DFT results

compound & space group & system & observed & functional & remark & result \\
\hline
CdZn4S4Te & R3m & (11-20) surface, 6.0 Å film & - & DFT (PBE) & - & E_surf 0.3 J m-2 \\
Hf3Se4STe & - & sheet & - & PBE0@PBE & - & electron affinity (EA) 4.2 eV \\
tetragonal Ba₂S₃ & I4₁md, No. 109 & - & - & DFT-LDA & doubtful: it includes the strain energy of another functional's geometry & formation energy from the elements -1.8 eV/atom \\
monoclinic SiO₂ & P2₁, No. 4 & - & - & DFT (PBE) & - & shortest interatomic distance d_min 1.625 Å \\
hexagonal NbWS₄ & P-6m2, No. 187 & - & - & PBE+D3(BJ) & - & lattice constant a 3.224 Å; unit cell dimension c 11.98 Å \\
La4S3Se3 & Pmc21 & - & - & DFT-LDA & - & formation energy from the elements -2.2 eV/atom \\
rhombohedral Zr₄C₃N & R-3m, No. 166 & P replacing C (site 2 of 2), 1 of 12 replaced & - & DFT (PBEsol) & - & energy of substitution 0.4 eV \\
rhombohedral InAlAsSb(11-20) & R3m, No. 160 & film 4.3 angstroms in thickness & - & DFT (PBEsol) & - & electron affinity (EA) 3.7 eV \\
hexagonal close-packed Li(0001) & - & film 10.2 angstroms in thickness & Li (Im-3m): work function = 2.93 eV & DFT (PBE) & - & electron work function 3.4 eV \\